Computed values

Na₂AsPS₄ (No. 1) (uniaxially strained by +2% along [001], zero transverse strain) was studied in PBEsol (remark: without LO-TO splitting), where its highest-frequency Γ mode without LO–TO splitting equals 500 cm⁻¹.

In experiments on Ca3WO6 (P21/c), the highest zone-centre phonon is 811 cm⁻¹ (powder, Raman). double perovskite Ca₃WO₆ was studied in PBEsol (remark: without LO-TO splitting), where its highest-frequency Γ mode without LO–TO splitting equals 797 cm⁻¹.

Within PBEsol, PtNi (R-3m) (remark: without LO-TO splitting) is found to have a highest-frequency Γ mode without LO–TO splitting of 261 cm⁻¹.

Within PBEsol, SiN2 (Pa-3) (+2.4% biaxial strain in the (001) plane, other dimensions held) (remark: without LO-TO splitting) is found to have a highest-frequency Γ mode without LO–TO splitting of 978 cm⁻¹.

Within LDA, TiNiCuAl (No. 216) (under an applied pressure of 12 GPa) (remark: without LO-TO splitting) is found to have a highest-frequency Γ mode without LO–TO splitting of 354 cm⁻¹.

Ge₂Nb₂O₇ (No. 12) was studied in optPBE-vdW (remark: without LO-TO splitting), where its highest-frequency Γ mode without LO–TO splitting equals 798 cm⁻¹.

In5AlN6 (R3) was studied in SevenNet-0 (machine-learned potential) (remark: without LO-TO splitting), where its highest-frequency Γ mode without LO–TO splitting equals 585 cm⁻¹.

Within PBEsol, Bi2SiO5 (Cmc21) (-1% biaxial strain in the (100) plane) (remark: without LO-TO splitting) is found to have a highest-frequency Γ mode without LO–TO splitting of 1011 cm⁻¹.

Na₂PbCdCl₆ (No. 146) was studied in r²SCAN (remark: without LO-TO splitting), where its highest-frequency Γ mode without LO–TO splitting equals 247 cm⁻¹.

Within PET-OMAD-S (machine-learned potential), Al₂SbBi (No. 115) (remark: without LO-TO splitting) is found to have a highest-frequency Γ mode without LO–TO splitting of 319 cm⁻¹.

Within LDA, MgCd₃S₃Se (No. 156) (under an applied pressure of 4 GPa) (remark: without LO-TO splitting) is found to have a highest-frequency Γ mode without LO–TO splitting of 365 cm⁻¹.

Within PET-OMAD-S (machine-learned potential), Al6PAs4Sb (P3m1) (remark: without LO-TO splitting) is found to have a highest-frequency Γ mode without LO–TO splitting of 412 cm⁻¹.